Simulation summary

Task: estimate the rev-vdW-DF2 result for MnBi2Te4 [R-3m] (under +3% of biaxial strain in the (0001) plane).
Answer: largest spin moment on one atom 4.197 μB
Measurements on unstrained MnBi2Te4 (R-3m) find an ordered moment of 4.04 μB (for Mn, 10 K, neutron powder diffraction).